* Na3BiO4 in P2/c, No. 13: r2SCAN 1D u_rms(Na) at 298 K 0.113 Å, 1D u_rms(Bi) at 298 K 0.067 Å, 1D u_rms(O) at 298 K 0.086 Å
* trigonal Se in P3_121, No. 152: HSE06 + SOC intrinsic σ/τ at 900 K 0.0011 ×10¹⁸ per Ω m s
* Ca2PtRhO6 in C2/m, at 300 K: r2SCAN median vg (heat carriers, lowest-κ direction) 2.4 km s⁻¹, median lifetime of heat-carrying phonons along the direction of lowest thermal conductivity 25 ps
* MnCrSb2O8 in Cmmm, at 300 K: r2SCAN+U frequency ω at which the normalized cumulative κL reaches 50% 109 cm⁻¹, frequency ω at which the normalized cumulative κL reaches 90% 257 cm⁻¹
* RbEu(SO4)2 in C2/c, at 300 K: r2SCAN third- to second-order force ratio F3/F2 in percent at classical thermal displacements 13, four-phonon share of heat-carrying phonon scattering in per cent 13, percentage of lattice thermal conductivity from wave-like tunnelling 18
* Sr2Mg2Sb3 in C2/m, at 300 K: r2SCAN+rVV10 frequency at which the normalised accumulated lattice thermal conductivity for 100 nm crystallites reaches 50% 51 cm⁻¹, frequency at which the normalised accumulated lattice thermal conductivity for 100 nm crystallites reaches 90% 97 cm⁻¹
* TlSbP2S6 in P21: r2SCAN+rVV10 mean Tl on-site force constant 24 N/m, mean Sb on-site force constant 103 N/m, mean P on-site force constant 370 N/m, mean S on-site force constant 144 N/m
* Ca2MnTaO6 in P2_1/m, No. 11, absolute temperature 300 K: r2SCAN+U κ_lat 4.8 W/(m·K), isotopically pure κph 4.8 W/(m·K), phonon thermal conductivity for a grain size of 100 nm 3.6 W/(m·K), thermal diffusivity α (lattice only) 1.7 mm²/s, constant-volume heat capacity 2.77 MJ/(m³ K), heat-capacity-weighted anharmonic linewidth-to-frequency ratio in percent 2.2
* W2MoS6 in P3m1, electrons: HSE06 + SOC Seebeck coefficient S at T = 900 K and doping concentration 1e+18 cm⁻³ -657 uV/K, Seebeck coefficient S at T = 900 K and doping concentration 1e+19 cm⁻³ -461 uV/K, Seebeck coefficient S at T = 900 K and doping concentration 1e+20 cm⁻³ -272 uV/K, Seebeck coefficient S at T = 900 K and doping concentration 1e+21 cm⁻³ -133 uV/K
* Cu2CdSiSe2S2 in C2, No. 5, absolute temperature 300 K: r2SCAN lattice thermal conductivity along the a axis 3.0 W/(m·K), b-axis lattice thermal conductivity 3.3 W/(m·K), lattice thermal conductivity κl in the c direction 3.5 W/(m·K)
* Ti3AlC2 MAX phase: r2SCAN a-axis resistivity at 300 K 12 μΩ cm, electrical resistivity along the c axis at 300 K 63 μΩ cm [lab value: resistivity = 39 μΩ cm (polycrystal, 95.3% dense, pressureless sintered), resistivity = 99 μΩ cm (ceramic, along c)]
* Pr4O4(PO4)Cl in Pmn21: r2SCAN maximum polar-mode LO frequency ωLO 1075 cm⁻¹
* Cs2S3 in Cmc2_1, No. 36, valence-band holes: r2SCAN + SOC (remark: The undoped crystal's own electrons and holes change the coefficient by 10 μV/K or more up to 10¹⁸ per cm³ at 900 K, and the second set's often at heavier doping and lower temperature too. Those values hang on the gap, and on giving electrons and holes the same relaxation time. r2SCAN usually makes a gap too narrow. HSE06 gives these bands a gap of 2.41 eV; The holes are so heavy that they may hop rather than move in bands, which the calculation assumes) Seebeck coefficient S at T = 600 K and doping concentration 1e+18 cm⁻³ 767 uV/K, Seebeck coefficient S at T = 600 K and doping concentration 1e+19 cm⁻³ 569 uV/K, Seebeck coefficient S at T = 600 K and doping concentration 1e+20 cm⁻³ 370 uV/K, Seebeck coefficient S at T = 600 K and doping concentration 1e+21 cm⁻³ 170 uV/K
* Rb2Sr2(CO3)3 in I2_13, No. 199: r2SCAN maximum phonon frequency 1521 cm⁻¹, maximum ωLO(Γ) 1514 cm⁻¹, phonon band center 481 cm⁻¹, Debye temp. (from avg. phonon frequency) 923 K, maximum phonon gap 423 cm⁻¹, zero-point energy 89.5 meV/atom
* monoclinic FePO4: r2SCAN+U mean Fe on-site force constant 316 N/m, mean P on-site force constant 984 N/m, mean O on-site force constant 355 N/m
* Sr2Fe(BO3)2 in C2/m, No. 12: r2SCAN+U and HSE06 (remark: has imaginary modes) ε∞ 3.13, real part of the refractive index 1.77, birefringence Δn 0.089, R (below Eg) 0.077, electronic contribution to the polarizability 12.7 Å³ per formula unit, maximum polar-mode LO frequency ωLO 1394 cm⁻¹
* NaBa3TaO6 in R-3c, No. 167, absolute temperature 600 K: r2SCAN frequency at which the normalised accumulated lattice thermal conductivity for 100 nm crystallites reaches 50% 53 cm⁻¹, frequency at which the normalised accumulated lattice thermal conductivity for 100 nm crystallites reaches 90% 235 cm⁻¹
* K3(B12H12)Br in R-3m, No. 166, electron transport: r2SCAN + SOC maximum S²σ/τ at 600 K for abs(S) ≥ 100 μV/K 7.6 ×10¹⁰ W/(m K² s), maximum S²σ/τ at 900 K for abs(S) ≥ 100 μV/K 16 ×10¹⁰ W/(m K² s)
* CuScOSe in P4/nmm, No. 129: r2SCAN + SOC intrinsic S at 900 K 144 uV/K
* Pb2ZrTiO6 in Cm, No. 8: r2SCAN Raman shift of the strongest line 54 cm⁻¹, percentage of the total Raman spectral area in the strongest line 15, absolute Raman scattering efficiency of the strongest line 330 ×10⁻⁹ per cm per sr, total Raman efficiency S_tot 2300 ×10⁻⁹ per cm per sr, ⟨ε∞⟩ 5.79 [lab value: PbZr0.5Ti0.5O3 (perovskite, P4mm): electronic permittivity = 5.64 (film, spectroscopic ellipsometry)]
* MgSb in Pbca, No. 61: r2SCAN+rVV10 1D u_rms(Mg) at 298 K 0.134 Å, 1D u_rms(Sb) at 298 K 0.118 Å
* Cu2SnS3 in Cmc2_1, No. 36: r2SCAN + SOC (remark: The undoped crystal's own electrons and holes change the coefficient by 10 μV/K or more up to 10¹⁹ per cm³ at 300 K, up to 10²⁰ at 600 K and up to 10²⁰ at 900 K, and the second set's often at heavier doping and lower temperature too. Those values, of which some even have their sign reversed, hang on the gap, and on giving electrons and holes the same relaxation time. r2SCAN usually makes a gap too narrow. HSE06 gives these bands a gap of 0.70 eV) carrier concentration n = p in the undoped material at 300 K 1.6e+18 cm^-3, carrier concentration n = p in the undoped material at 600 K 9e+18 cm^-3, carrier concentration n = p in the undoped material at 900 K 3e+19 cm^-3
* Sr3P3N7 in P2/c: r2SCAN maximum polar-mode LO frequency ωLO 1169 cm⁻¹
* Ca2MnGaS5 in Cmc2_1, No. 36, absolute temperature 600 K: r2SCAN frequency at which the normalised accumulated lattice thermal conductivity for 100 nm crystallites reaches 50% 72 cm⁻¹, frequency at which the normalised accumulated lattice thermal conductivity for 100 nm crystallites reaches 90% 179 cm⁻¹